- wurtzite ZnO: DFT-r2SCAN (remark: without LO-TO splitting) highest zone-center phonon 544 cm-1 [measured: highest zone-centre phonon = 552 cm⁻¹ (the silent B1 mode, at 10 K, by inelastic neutron scattering, on a single crystal)]
- cubic Cs2NaHgF6 (No. 225), pressurized to 4 GPa: vdW-DF-C09 lowest optical phonon at the zone centre (negative if imaginary) 75.64 cm⁻¹
- Cu2CoSnSe4 (I-42m): PBEsol+SOC largest spin moment on one atom 1.775 μB, largest orbital moment on one atom, in size 0.152 μB
- tetragonal Tl2SnTe (No. 122): DFT (LDA) volume 37.0 Å³/atom
- tetragonal MnGaSi (No. 129): PBEsol+DMFT largest lasting moment of a d shell in the paramagnet 0.060 μB, largest instantaneous moment of a d shell 1.785 μB
- MnP-type PdSi (No. 62), (001)-plane biaxial strain: -3%: DFT (LDA) volume 14.0 Å³/atom [measured: unstrained PdSi (Pnma): volume = 14.65 Å³/atom (diffraction)]
- monoclinic Zn3HgSe2STe (No. 6): HLE17 hole mass (harmonic mean over directions) 0.323 m_e
- orthorhombic Ga4PAsSb2 (No. 25), uniaxial [010] strain of +1.5%: vdW-DF3-opt2 volume 25.5 Å³/atom
- Ag4Li2InGa (P4/mmm): DFT-HSE06 lowest optical phonon at the zone centre (negative if imaginary) 35.62 cm⁻¹
- tetragonal Ag2ZnPbTe4 (No. 121): DFT-PBEsol (remark: without LO-TO splitting) highest zone-center phonon 182 cm-1
- Sc4ZrRh (P4/mmm): PET-OMat-S (machine-learned potential) elastic constant C44 40.12 GPa, Poisson's ratio (Hill average) 0.322, longitudinal speed of sound in a polycrystal 4.804 km/s, transverse speed of sound in a polycrystal 2.462 km/s, elastic Debye temperature 293.1 K
- rhombohedral Ti2V3Pd (No. 166), with the lattice vectors of Ti2V3Ni: MACE-MPA-0 (machine-learned potential) lowest optical phonon at the zone centre (negative if imaginary) 114.8 cm⁻¹
- monoclinic ZnGeAsSb (No. 9): r2SCAN+SOC (remark: doubtful: it includes the strain energy of another functional's geometry) formation energy -0.13 eV/atom
- trigonal TlPbGaH6 (No. 156): DFT (LDA) volume 12.5 Å³/atom
- Ca2SiO4 (Fddd): DFT-PBEsol shear modulus (Hill average) 46.10 GPa, Young's modulus (Hill average) 120.7 GPa, Poisson's ratio (Hill average) 0.309, longitudinal speed of sound in a polycrystal 7.277 km/s, transverse speed of sound in a polycrystal 3.826 km/s [measured: Ca2SiO4 (phase not stated): Young's modulus = 140 GPa]
- rhombohedral BaAsH (No. 160), with the lattice vectors of BaPH: DFT-HSE06 calculated band gap 1.22 eV
- tetragonal Ba5In (No. 123): DFT-r2SCAN volume 57.3 Å³/atom
- inverse perovskite Sc3InN, uniaxial [111] strain of -2%: PET-MAD-S 1.6 (machine-learned potential) energy relative to the unstrained cell 4.099 meV/atom, uniaxial stress, positive in tension -3.791 GPa
- cubic MgPtCuTl (No. 216): DFT-r2SCAN (remark: without LO-TO splitting) highest zone-center phonon 232 cm-1
- Sr2MgAlIn2 (Cm), +2.25% uniaxial strain along [010], other dimensions held: HSEsol+SOC calculated band gap 0.00 eV
- monoclinic PbNb2O6 (No. 12), (001)-plane biaxial strain: +3%: MACE-MPA-0 (machine-learned potential) volume 16.0 Å³/atom [measured: unstrained PbNb2O6 (R3m): volume = 13.62 Å³/atom (diffraction)]
- hexagonal Ti6AgGa (No. 187): DFT-PBEsol bulk modulus 126 GPa
- trigonal Y3AsTe2 (No. 164), (0001)-plane biaxial strain: +1.5%: DFT (LDA) density of states within about 0.2 eV of the Fermi level 0.445 states/eV per atom, energy relative to the unstrained cell 3.538 meV/atom, mean in-plane stress, positive in tension 1.413 GPa
- V3Mo (Fm-3m): r2SCAN-L density of states within about 0.2 eV of the Fermi level 1.497 states/eV per atom, mean Fermi velocity 3.968 10⁵ m/s